- TaNbCu3Al3 [P4mm]: PBEsol (remark: without LO-TO splitting) highest zone-center phonon 347 cm⁻¹
- MoAl2 [Cmmm]: HSE12s (remark: without LO-TO splitting) highest zone-center phonon 427 cm⁻¹
- HfSr2S4 [Pbam, No. 55], uniaxial ε_[010] = +1%, ε_⊥ = 0: r2SCAN (remark: without LO-TO splitting) highest zone-center phonon 335 cm⁻¹
- ordered Ba0.5Sr0.5PdGa [P-3m1, No. 164]: HSE06 (remark: without LO-TO splitting) highest zone-center phonon 176 cm⁻¹
- Ag2SnSSe2 [Cmc21]: PET-MAD-S 1.6 (machine-learned potential) (remark: without LO-TO splitting) highest zone-center phonon 285 cm⁻¹
- SrLaAg2Bi2 [P-3m1]: HSE06 (remark: without LO-TO splitting) highest zone-center phonon 139 cm⁻¹
- chalcopyrite cadmium germanium diarsenide [I-42d, No. 122]: PBEsol (remark: without LO-TO splitting) highest zone-center phonon 258 cm⁻¹; vs observed: highest zone-centre phonon 274 cm⁻¹ (at room temperature, by Raman scattering, on a slice of an ingot)
- Sc2Ni2Ge [Immm], +3% biaxial strain in the (010) plane, other dimensions held: r2SCAN (remark: without LO-TO splitting) highest zone-center phonon 248 cm⁻¹
- pyrite-type SnO2 [Pa-3]: rigid-ion Morse (force field) (remark: without LO-TO splitting) highest zone-center phonon 774 cm⁻¹; vs observed: SnO2 (rutile, P42/mnm): highest zone-centre phonon 779.2 cm⁻¹ (powder, Raman)
- YCuTl5 [P4/mmm]: SevenNet-l3i5 (machine-learned potential) (remark: without LO-TO splitting) highest zone-center phonon 106 cm⁻¹
- Ga3InN3As [P3m1, No. 156], fixed InAl3N3As cell: PBEsol (remark: without LO-TO splitting) highest zone-center phonon 649 cm⁻¹
- Rb2ZnF6 [Fm-3m]: vdW-DF-cx (remark: without LO-TO splitting) highest zone-center phonon 441 cm⁻¹